First-principles data

With r2SCAN, we obtain for TmMn4Ge2 (Cmmm) (remark: 4f levels left out) a calculated Eg of 0.00 eV. Calculations on LiReO3 (Pnma, orthorhombic) with r2SCAN yield a volume per atom of 10.0 Å3/atom. With GW (G0W0 from HSE06), we obtain for KIO (Cmcm, orthorhombic) a calculated Eg of 3.55 eV. With HSE06, we obtain for LiBaNbO4 (I-4, tetragonal) a volume per atom of 16.6 Å3/atom. With r2SCAN+U, we obtain for NiCO3 (R-3c, rhombohedral) a maximum local magnetic moment of 1.72 μB, a magnetization of 0.00 T and an energy gain of the FM state over the most stable alternative spin configuration of -4.4 meV per magnetic atom. Measurements on NiCO3 (R-3c) find an ordered moment of 1.9 μB (for Ni, at 4.5 K, by neutron diffraction, on a powder). Calculations on TiMoB4 (P6/mmm, hexagonal) (compare: mixture) with LDA yield a V_LDA of 8.28 Å3/atom and a LDA formation energy of -0.760 eV per atom. Calculations on Rb2Tl2Se5 (C2/c) with r2SCAN+rVV10 yield a mass density of 5.19 g/cm^3, a signed distance to the hull of all other phases (positive above) of 70 meV atom⁻¹ and a cohesive energy (E_coh) of 2.86 eV per atom. Calculations on PdPtCu (R3m, rhombohedral) with r2SCAN yield a bulk modulus B0 of 206 GPa. With PBE, we obtain for LiMn3FeF10 (C2) a ΔEf of -2.35 eV per atom. Calculations on Bi4O5Te (P1, triclinic) with HSE06 yield a calculated Eg of 1.80 eV. Calculations on CrWO4 (Cmmm, orthorhombic) with r2SCAN+U yield a magnetic moment per atom of 0.00 μB per atom. With r2SCAN, we obtain for Na(BH4)2 (P-3m1, trigonal) a volume per atom of 9.0 Å3/atom. With r2SCAN, we obtain for Co3Os2Si (P63/mmc) a volume per atom of 11.6 Å3/atom. Calculations on Li4CaEuPb2 (P4/mmm, tetragonal) with r2SCAN yield a shear modulus of 25.7 GPa and a Young's modulus E of 61 GPa. With HSEsol, we obtain for Cs2TiI6 (Fm-3m) a ΔEf of -1.28 eV per atom. Calculations on LiYSe2 (I4_1/amd, tetragonal) with r2SCAN yield a calculated Eg of 2.01 eV. With r2SCAN+rVV10, we obtain for KCu2NbSe4 (Ama2) a shear modulus of 12 GPa and a Young's modulus E of 32 GPa. With PBE, we obtain for LiLaGe2 (Pnma, orthorhombic) a magnetic moment per atom of 0.00 μB per atom. With r2SCAN, we obtain for LiAc2TaO6 (P2_1/c, monoclinic) a mass density of 9.10 g/cm^3, a signed distance to the hull of all other phases (positive above) of -28 meV atom⁻¹ and a cohesive energy (E_coh) of 6.75 eV per atom. With r2SCAN+U, we obtain for ZnFe3O6 (R3, rhombohedral) a mass density of 5.44 g/cm^3 and a signed distance to the hull of all other phases (positive above) of 73 meV atom⁻¹. Calculations on BaTiSe3 (Cmc2_1, orthorhombic) with HSE06 yield a calculated minimum direct energy gap of 0.05 eV. Experimentally, BaTiSe3 (P31c) has a band gap of 0.2 eV (lowest absorption edge in polarised infrared transmission). Calculations on V7O12 (P-1, triclinic) with r2SCAN+U yield a maximum local magnetic moment of 1.50 μB, a magnetization of 0.65 T and an energy gain of the FM state over the most stable alternative spin configuration of 7.2 meV per magnetic atom. With r2SCAN, we obtain for RaTe (Fm-3m, cubic) a magnetic moment per atom of 0.00 μB per atom. Calculations on Ni2MoO5 (I4_1/amd, tetragonal) with r2SCAN+U yield a maximum local magnetic moment of 1.66 μB, a magnetization of 0.00 T and an energy gain of the FM state over the most stable alternative spin configuration of -25 meV per magnetic atom. Calculations on VMo9 (P4/m, tetragonal) with r2SCAN yield a magnetic moment per atom of 0.00 μB per atom. Calculations on Sr3SbCl3 (Pm-3m) with HSEsol yield a calculated Eg of 2.30 eV. Calculations on KTlSeO3 (P-3, trigonal) with r2SCAN yield a ΔEf of -1.23 eV per atom. With PBEsol+DMFT at 600 K with a fixed double counting, paramagnetic, we obtain for CsCoH3 (P6_3/mmc, hexagonal) a DMFT-calculated electronic gap of the paramagnet of 0.0 eV, a mass enhancement m*/m from DFT+DMFT of 2.6, a DMFT Sommerfeld coefficient per mole of formula units of 19.3 mJ/(mol K²), a largest DMFT instantaneous local moment m_inst along the spin quantisation axis of 1.43 μB and a maximum persistent local magnetic moment along one axis in the paramagnetic state (DMFT) of 0.6 μB. With r2SCAN, we obtain for scheelite SrWO4 (I41/a) a magnetic moment per atom of 0.00 μB per atom. Calculations on LaCu7O12 (Im-3, cubic) with r2SCAN yield a magnetic moment per atom of 0.00 μB per atom. With r2SCAN+rVV10, we obtain for CsHg4Cl5 (Cm) (remark: without LO-TO splitting) a highest Γ-point phonon frequency of 267 cm^-1. With r2SCAN, we obtain for Sr2CrRuO6 (Cmc2_1, orthorhombic) a mass density of 5.72 g/cm^3, a signed distance to the hull of all other phases (positive above) of 26 meV atom⁻¹ and a cohesive energy (E_coh) of 5.44 eV per atom.